r2SCAN+rVV10 gives Mn2Ir4GaAl (P4/mmm) a magnetic moment per atom of 1.0 μ_B/atom.

Experimentally, Ti5Al2C3 (R-3m) has a = 3.064, c = 48.23 Å (powder, X-ray diffraction). r2SCAN predicts that Ti5Al2C3 (R-3m) has a lattice constant a of 3.064 Å, a cell length c of 48.52 Å, a theoretical density of 4.160 g cm⁻³, an avg. NN distance rNN of 2.256 Å, a shortest bond length from Ti to its first coordination sphere of 2.070 Å and a longest Ti–X distance (X = first-shell neighbor) of 2.192 Å.

Measurements on Al2O3 (R-3c) at ambient pressure find a volume of 8.47 Å³/atom (diffraction). rigid-ion Morse (force field) predicts that post-perovskite Al2O3 (at 1.5 GPa) has a cell volume per atom of 8 A^3/atom.

MEAM (force field) gives MoPt4 (I4/m) an arithmetic mean of the Voigt and Reuss shear moduli of 66.59 GPa, an aggregate Young's modulus Y (VRH) of 184.6 GPa, an elastic stiffness constant C11 of 362.6 GPa, an elastic stiffness constant C12 of 233.8 GPa, an elastic stiffness constant C13 of 230.4 GPa and an elastic stiffness constant C33 of 327.1 GPa.

SevenNet-l3i5 (machine-learned potential) predicts that Ti4PtGa (I422) (+2.4% biaxial strain in the (110) plane, other dimensions held) has an E_strain of 11.50 meV atom⁻¹ and an average in-plane normal stress (+ tensile, − compressive) of 4.114 GPa.

HSE06@PBE predicts that InGaSSe (Pmn21) (-2% biaxial strain in the (001) plane) has a theoretical electronic band gap of 2.0 eV.

HSE06 gives Ca2MnSbO6 (C2/m) (remark: not the ground state) a hole conductivity effective mass (directional harmonic mean) of 1.119 m_e and a maximum spin magnetic moment on a single atom of 3.486 μ_B.

PBEsol predicts that Cr2SbTe6 (P-31m) has a magnetic moment per atom of 0.5 μ_B/atom.

PBEsol gives Au2InPd7Sn2 (Cm) (at 10 GPa) a cell volume per atom of 15 A^3/atom.

PET-OMAD-S (machine-learned potential) predicts that Pb3SeTe2 (P-3m1) has an arithmetic mean of the Voigt and Reuss shear moduli of 20.14 GPa, an aggregate Young's modulus Y (VRH) of 52.22 GPa, a Hill-averaged Poisson ratio of 0.296, a longitudinal acoustic velocity (polycrystalline average) of 2.888 km/s, a polycrystalline transverse sound velocity of 1.554 km/s and a Debye temperature from elastic constants of 163.2 K.

PBEsol+DMFT gives InSnCrH6 (P-6m2) a maximum long-time d-shell magnetic moment in the paramagnetic phase of 1.285 μ_B, a largest instantaneous d-electron local moment of 2.102 μ_B and a mass enhancement m*/m of 3.744.

PBEsol+SOC predicts that Cr2PdS6 (P-31m) (at 2 GPa) has an electronic density of states near the Fermi level (within about 0.2 eV) of 0.515 states/eV per atom, a maximum spin magnetic moment on a single atom of 2.259 μ_B and a max. abs. orbital moment on a single atom of 0.026 μ_B.